{"compound": "La2S3", "space_group": "Pnma", "system": "no spin", "method": "PBE", "volume [Å³ per atom]": 25.2, "observed": "La2S3 (Pnma): volume = 25.78 Å³/atom (diffraction)"}
{"compound": "CsZnAsO₄", "space_group": "Pna2₁, #33", "method": "r2SCAN+rVV10", "formation energy [eV per atom]": -1.77}
{"compound": "U2PS", "space_group": "R-3m", "method": "r²SCAN", "energy given off in reacting with ice [eV per molecule]": 2.88}
{"compound": "WOCl3", "space_group": "Immm", "method": "r2SCAN+rVV10", "density [g/cm³]": 4.56, "energy above competing phases [meV/atom]": 8, "cohesive energy [eV/atom]": 4.51}
{"compound": "Pt2CoGa", "space_group": "I4/mmm", "method": "r²SCAN", "density [g/cm³]": 15.44, "energy above competing phases [meV/atom]": 2, "cohesive energy [eV/atom]": 5.18, "states at Fermi level [per eV per atom]": 0.25}
{"compound": "Lu₃SbF₁₂", "space_group": "P3m1, #156", "method": "HSE06", "computed least direct gap [eV]": 6.04}
{"compound": "Sc₃Fe₄AlGe", "space_group": "I2₁2₁2₁, #24", "method": "r²SCAN", "volume [Å³ per atom]": 15.5}
{"compound": "K₁₀Nb₁₀V₆O₄₅", "space_group": "P-3m1, #164", "method": "r2SCAN+rVV10", "formation energy [eV per atom]": -2.72}
{"compound": "Hg₃F₂", "space_group": "I4/mmm, #139", "method": "r2SCAN+D4", "volume [Å³ per atom]": 21.5}
{"compound": "MnFePd₂Pt", "space_group": "I4₁/amd, #141", "method": "r²SCAN", "formation energy [eV per atom]": -0.35}
{"compound": "H₂IBrO₂", "space_group": "P-1, #2", "method": "r2SCAN+D4", "strongest infrared line [cm⁻¹]": 3409, "strength of the strongest infrared line [km/mol per formula unit]": 2618, "strength per volume of all the infrared lines [km/mol per Å³]": 37.38, "highest vibration at Γ, without the longitudinal shift [cm⁻¹]": 3567}
{"compound": "BaZnGe", "space_group": "Pnma, #62", "method": "r²SCAN", "density [g/cm³]": 6.07, "energy above competing phases [meV/atom]": 80, "cohesive energy [eV/atom]": 2.98, "states at Fermi level [per eV per atom]": 0.02}